compound  space group  system  theory  result  measured
perovskite KTO  -  -  DFT (PBEsol)  unit-cell parameter a 3.991 Å; crystallographic density Dx 7.002 g/cc; avg. NN distance rNN 2.161 Å; shortest center-to-vertex distance in the K coordination polyhedron 2.822 Å; maximum first-shell K–neighbour separation r_max 2.822 Å  a = 3.984 Å (X-ray powder diffraction), density = 7.022 g/cm³ (cubic perovskite, calculated from crystal structure)
Ti2Si3C5  R3m  +0.8% [1-100] uniaxial strain  DFT (r2SCAN)  unit-cell parameter a 3.188 Å; unit-cell parameter c 39.33 Å; crystallographic density Dx 3.473 g/cc; avg. NN distance rNN 1.925 Å; shortest center-to-vertex distance in the C coordination polyhedron 1.860 Å; maximum first-shell C–neighbour separation r_max 2.092 Å  -
Na2Ba2H3F3  P-4m2  at 6 gigapascals  DFT (PBEsol)  unit-cell parameter a 4.057 Å; unit-cell parameter c 8.082 Å; crystallographic density Dx 4.753 g/cc; avg. NN distance rNN 2.166 Å; shortest center-to-vertex distance in the F coordination polyhedron 2.033 Å; maximum first-shell F–neighbour separation r_max 2.080 Å  -
Ga3AlAs4  R3m  +1.5% uniaxial strain along [1-100]  DFT (PBEsol)  unit-cell parameter a 4.049 Å; unit-cell parameter c 39.15 Å; crystallographic density Dx 4.851 g/cc; avg. NN distance rNN 2.455 Å; shortest center-to-vertex distance in the As coordination polyhedron 2.451 Å; maximum first-shell As–neighbour separation r_max 2.472 Å  -